We ran GGA-PBEsol on Zr3Ti3Mn2CoPd3 (Cmm2) (remark: doubtful: it relaxed to a cell whose proportions differ from the given one's by over 8%) and found that its v_L (polycrystal) is 5.225 km s⁻¹, its v_t (polycrystal) is 2.283 km s⁻¹ and its θ_D from the mean sound velocity is 309.6 K.
When In₂GaAl₂Sb₅ (Imm2, #44) is calculated with DFT-LDA, the calculated energy band gap is 0.4 eV.
We ran HSE on InGaPSb (Pmm2, #25) (remark: without LO-TO splitting) and found that its ω_max(Γ) is 323 cm^-1.
As measured, unstrained CdS (F-43m) has a volume of 24.81 Å³/atom (diffraction). We ran MACE-MPA-0 (machine-learned potential) on CdS (R3m, #160) (under biaxial strain of +1.5% in the (0001) plane) and found that its volume is 27 Å³ per atom.